Computed values

HSE gives Zr3O in R-3c (+1% biaxial strain in the (11-20) plane) a mean atomic volume of 18.0 Å³ per atom. As measured, unstrained Zr3O (R-3c) has a volume of 17.83 Å³/atom (diffraction).
GGA-PBEsol gives ScCr4C4 in I4/m (at 6 GPa) a N(E) within ~0.2 eV of EF of 0.744 states/eV per atom.
optB88-vdW predicts that AuZn2 in Immm (remark: doubtful: it relaxed to a cell whose proportions differ from the given one's by over 8%) has a polycrystalline shear wave velocity of 1.484 km s⁻¹ and a θD from elastic constants of 201.9 K.
r2SCAN+D3(BJ) gives In3B3N4P2 in Amm2 (at 10 GPa) a mean atomic volume of 12.9 Å³ per atom.
r²SCAN predicts that TaTiW2 in Fm-3m has an a-axis lattice constant of 6.404 Å, a density ρ of 15.09 g cm⁻³ and a mean distance to the closest neighbouring atom of 2.773 Å.
PET-OMat-S (machine-learned potential) predicts that FeCo2Pt4Ni in P2/m has a mean atomic volume of 13.3 Å³ per atom.
HSE predicts that AlB4N5 in Imm2 has a calculated Eg (direct) of 4.736 eV.
r2SCAN+D3(BJ) predicts that C6H12Cl2HgN4O3 in P-1 (remark: doubtful: the cell isn't fully relaxed) has an E_f of -0.48 eV atom⁻¹.
HSE predicts that ZrSiS4 in I41/amd (at 4 GPa) has a mean atomic volume of 20.2 Å³ per atom.
r²SCAN predicts that CsKI2O6 in Pm (+1.5% biaxial strain in the (001) plane) has a harmonic mean of the directional hole effective masses of 0.940 m_0, an energy relative to the unstrained structure of 1.076 meV per atom and an average in-plane normal stress (+ tensile, − compressive) of 0.772 GPa.
DFT-LDA predicts that C4H20B4Cl2P2O6 in P-1 has a calculated Eg (direct) of 3.771 eV.
PET-OMat-S (machine-learned potential) gives Nb2WMo4 in Fmm2 (at 6 GPa) a mean atomic volume of 16.1 Å³ per atom.